With GFN1-xTB (tight binding), we obtain for a Ru-for-Si substitution (site 2 of 5) in 15R-silicon carbide (R3m, rhombohedral) (sublattice concentration 1/20) a calculated widest gap near the Fermi level of 0.765 eV and a calculated gap between filled and empty levels of 0.765 eV. Measurements on undoped SiC (15R, R3m) find a band gap of 2.9 eV (indirect).
Calculations on a (100) film of RuCoNiAl (~7 Å thick) with DFT (PBEsol) yield a work function of 4.68 eV.
With DFT (PBEsol), we obtain for Sc2Ag2CrW3O16 (P-4m2, tetragonal) (remark: doubtful: the cell and its end members may not have kept one structure) an energy of mixing from ScAgCr2O8 and ScAgW2O8 in the I-4m2 structure of -18.03 meV/atom.
With DFT (PBEsol), we obtain for a (001)-oriented surface of Sc2SbSe (Pnma, orthorhombic) (20.2 Å slab) a work function of 2.34 eV.
With hybrid DFT (HSE06), we obtain for the neutral Mo vacancy (next to 4 Nb and 4 Ta) in TaNb3Mo4 (Pmmm, orthorhombic) (32-atom supercell) a density of states within about 0.4 eV of the Fermi level of 0.658 states/eV per atom.
Calculations on a Co-for-Pt substitution in FePtSb6 (C2/m, monoclinic) (sublattice concentration 1/4) with hybrid DFT (HSE06) (remark: doubtful: the run may have ended in a false, metastable or unconverged electronic or spin state) yield a calculated widest gap near the Fermi level of 0.522 eV, a calculated gap between filled and empty levels of 0.522 eV, a net spin moment of the cell of 1 μB and a largest spin moment on one atom of 1.007 μB.
Calculations on MgCu5 (F-43m, cubic) with DFT (r2SCAN) yield a lattice constant a of 6.783 Å.
Calculations on Fe substituting for In in delafossite AgInO2 (R-3m) (1 in 7) with DFT (PBEsol) yield a calculated widest gap near the Fermi level of 0.212 eV and a calculated gap between filled and empty levels of 0.000 eV. In the lab, undoped AgInO2 (3-layer polytype, R-3m) shows a band gap of 2.1 eV (powder, diffuse reflectance).
With BEEF-vdW, we obtain for a (010)-oriented surface of Rb2CaSn2Se4 (C2/m, monoclinic) (6.2 Å slab) (remark: doubtful: the cell's symmetry or starting geometry may have kept it from a lower structure) an electron affinity of 3.26 eV.
With mBEEF, we obtain for the neutral Al vacancy (next to 8 Co) in Co2PtNi2Al5 (P4mm, tetragonal) (pure-element reservoirs, 40-atom supercell) (remark: doubtful: it includes the strain energy of another functional's geometry) a formation energy of 3.55 eV.
With hybrid DFT (HSE06), we obtain for W substituting for Hf in CaHfCu4Al2 (P-6m2) (1 in 4) a density of states within about 0.4 eV of the Fermi level of 0.325 states/eV per atom.
Calculations on a (101)-oriented surface of Ba4Sr4Ca5 (I4/m, tetragonal) (16.5 Å slab) with hybrid DFT (HSE06) (remark: doubtful: it includes the strain energy of another functional's geometry) yield a surface energy of 0.41 J/m2.
With DFT-LDA, we obtain for CaAgRhH6 (F-43m, cubic) a calculated widest gap near the Fermi level of 2.109 eV and a calculated gap between filled and empty levels of 2.109 eV.
With DFT (r2SCAN), we obtain for an As-for-P substitution in Pt5NiP (P4/mmm, tetragonal) (sublattice concentration 1/4) (remark: doubtful) a density of states within about 0.4 eV of the Fermi level of 0.840 states/eV per atom, a spin polarisation near the Fermi level of -43.54 %, a net spin moment of the cell of 7.17 μB and a largest spin moment on one atom of 1.134 μB.
Calculations on Al4PAsSb2 (Amm2) with hybrid DFT (HSE06) yield a calculated band gap of 1.29 eV.
With DFT (r2SCAN), we obtain for the neutral Sc self-interstitial in Sc8RuCu2 (P-1, triclinic) (33-atom supercell) a density of states within about 0.4 eV of the Fermi level of 0.769 states/eV per atom.
With DFT (r2SCAN), we obtain for a La-for-Y substitution in YAuO2 (P63/mmc, hexagonal) (sublattice concentration 1/8) a substitution energy of 0.53 eV.
Calculations on a (010) film of manganese tetraboride (MnB4) (ca. 11 Å thick, outermost boron exchanged for carbon) with DFT (r2SCAN) yield a spin polarisation near the Fermi level of -0.24 % and a largest spin moment on one atom of 1.744 μB.
Calculations on a Na-for-K substitution in potassium hexafluorobromate (KBrF6) (R-3m, rhombohedral) (sublattice concentration 1/8) with r2SCAN+D3(BJ) yield a calculated widest gap near the Fermi level of 4.022 eV and a calculated gap between filled and empty levels of 4.022 eV.
Calculations on In3Al2P3Sb2 (Cm, monoclinic) with PET-MAD-S 1.6 (machine-learned potential) yield a bulk modulus of 59 GPa.
With DFT (r2SCAN), we obtain for a neutral Na-on-Bi antisite defect in NaSc2BiO6 (R3, rhombohedral) (pure-element reservoirs, 40-atom supercell) (remark: doubtful) a formation energy of 5.62 eV.
Calculations on a neutral Nb-on-Co antisite defect (next to 4 Co, 2 Cr and 6 Nb) in NbCrCo (Amm2, orthorhombic) (36-atom supercell) with hybrid DFT (HSE06) yield a density of states within about 0.4 eV of the Fermi level of 0.768 states/eV per atom.
Calculations on a (100)-oriented surface of CaGa2Al2 (P4/nmm, tetragonal) (4.3 Å slab) with WC (remark: doubtful) yield a density of states within about 0.2 eV of the Fermi level of 0.397 states/eV per atom.
With DFT (PBEsol), we obtain for ScZnIn (P63mc, hexagonal) an elastic constant C33 of 121.1 GPa, an elastic constant C44 of 63.53 GPa, a Poisson's ratio (Hill average) of 0.219, a longitudinal speed of sound in a polycrystal of 4.901 km/s, a transverse speed of sound in a polycrystal of 2.940 km/s and an elastic Debye temperature of 359.8 K.
With SOGGA, we obtain for the (010) surface of TiVO4 (Imm2) (9.4 Å film) a calculated band gap of 0.00 eV.
With DFT (PBEsol), we obtain for a (010)-oriented surface of YGe2NbO6 (Amm2, orthorhombic) (6.2 Å slab) a calculated smallest direct gap of 2.941 eV.
With LDA+SOC, we obtain for Hf4Cu4Ge2Si2BiSb3 (Fmm2, orthorhombic) a density of states within about 0.4 eV of the Fermi level of 0.261 states/eV per atom.
With DFT (PBEsol), we obtain for a (001)-oriented surface of rock-salt gallium phosphide (10.2 Å slab) a surface energy of 0.48 J/m2. Experimentally, GaP (F-43m) has a surface energy of 2 J/m² (single crystal, (111) face, indentation bend fracture).
With DFT (r2SCAN), we obtain for a Sr-for-Ba substitution in Ba2CoSi2O7 (P-421m, tetragonal) (dopant: Sr, 12.5%) a net spin moment of the cell of 12 μB and a largest spin moment on one atom of 2.566 μB.
Calculations on an Al-for-Si substitution in TaCoSi (Pnma, orthorhombic) (sublattice concentration 1/8) with DFT (PBEsol) yield a substitution energy of 1.63 eV.
With hybrid DFT (HSE06), we obtain for a Pt-for-Ga substitution in NaCl-type gallium telluride (sublattice concentration 1/27) (remark: doubtful) a density of states within about 0.4 eV of the Fermi level of 0.367 states/eV per atom.
Calculations on Nb5Te4 (I4/m, tetragonal) with optB88-vdW yield a density of states within about 0.4 eV of the Fermi level of 0.649 states/eV per atom.